Calculated properties

At the LAK level, Ti substituting for Sb (Ti(Sb)) in BiSbSe2Te (R3m, No. 160) (25% Ti-doped) shows a computed widest gap near the Fermi level of 0.511 eV and a computed gap between filled and empty levels of 0.000 eV. Measurements on undoped BiSbSe2Te (alloy, R-3m) find a band gap of 0.26 eV (5 K, onset of infrared transmittance). According to MACE-MPA-0+D3(BJ) (machine-learned potential), a 2D sheet of YFBr2 (P63/mmc, No. 194) (N = 3 layers) has a cleavage energy of 0.21 J/m². At the DFT-r2SCAN level, vanadium substituting for Ta in HfTaC2 (R-3m, No. 166) (substitution level 1/7) shows a substitution energy of 0.90 eV. At the DFT-HSE06 level, the (010) surface of Zr2Ti2C3 (C2/m) (4.8 Å film) shows a work function of 3.09 eV. According to rVV10, a 2D sheet of PdSnSe3 (P21/m, No. 11) (1-layer) (remark: doubtful: the k-mesh, or the interpolation on it, may be too coarse) has a density of states within about 0.2 eV of the Fermi level of 0.365 states/eV per atom. According to DFT-HSE06, RhGa4Al (I4/mcm, No. 140) has an energy of formation of -0.45 eV per atom. According to BLYP, Pt substituting for Ni in NiAl3 (Pnma) (1 in 8) (remark: doubtful: it includes the strain energy of another functional's geometry) has a substitution energy of -1.08 eV. At the PET-MAD-S 1.6 (machine-learned potential) level, BeZnTe2 (Cm, No. 8) shows a volume of 25.6 Å³ per atom. At the WC level, the (100) surface of La3PAs2 (Immm) (8.6 Å film) shows an electron affinity of 3.07 eV. At the rVV10 level, Ru2AlSi (110) (P4/mmm, No. 123) (4.1 Å thick layer) (remark: doubtful: it includes the strain energy of another functional's geometry) shows a surface energy of 2.30 J/m². According to r²SCAN-L, Ti7Mn2 (110) (C2/m, No. 12) (11.5 Å thick layer) (remark: doubtful: it includes the strain energy of another functional's geometry) has a surface energy of 2.20 J/m². According to DFT-r2SCAN, LaPTe (010) (Pnma, No. 62) (6.0 Å thick layer) has a computed band gap of 0.00 eV. At the DFT-r2SCAN level, the (100) surface of CeNi2Si2 (I4/mmm) (4.0 Å film) shows a work function of 4.03 eV. At the DFT-r2SCAN level, TiNb2B2 (101) (P4/mbm, No. 127) (11.5 Å thick layer) shows a mean distance to the nearest neighbour of 2.164 Å, a distance between the film's outermost nuclei of 10.78 Å and a shortest distance between two atoms of 1.769 Å. According to DFT-PBEsol, Ca6Pd2Ge (10-10) (P-62m, No. 189) (20.1 Å thick layer) has a work function of 2.76 eV. According to DFT (LDA), the (100) surface of SrMgAg (Pnma) (7.7 Å film) (remark: doubtful: it includes the strain energy of another functional's geometry) has a surface energy of 0.74 J/m².